DFT results

[r2SCAN meta-GGA] Pb2Cd2SnS5 (R3m): ρ = 6.469 g/cm^3, average nearest-neighbor distance = 2.848 Å, lattice constant a = 4.051 Å, c = 49.74 Å, average S-site bond length (6 nearest neighbors) = 2.869 Å
[DFT-LDA] AlInScN3 (P3m1), biaxially strained by -1.5% in the (10-10) plane: atomic volume = 10 Å^3/atom
[DFT (PBE)] MnZrAs (Pnma): ΔE_f = -0.8 eV/atom
[DFT (PBE)] C14 Laves phase Fe2Nb (P63/mmc): atomic volume = 13 Å^3/atom
[HSE06@PBE] ZnBe3O4 (Pm): computed minimum direct band gap = 5.704 eV
[DFT (PBEsol)] Al2GaInS6 (P-3m1): m_e* = 0.43 m0
[CHGNet 0.3.0 (machine-learned potential)] L10 MnPt (remark: not the ground state; doubtful: it relaxed to a cell whose proportions differ from the given one's by over 8%): atomic volume = 15 Å^3/atom [expt.: volume 13.79 Å³/atom (diffraction)]
[r2SCAN meta-GGA] MoCo6Ca4O16 (Fmm2): largest local spin magnetic moment μ_spin = 2.750 Bohr magnetons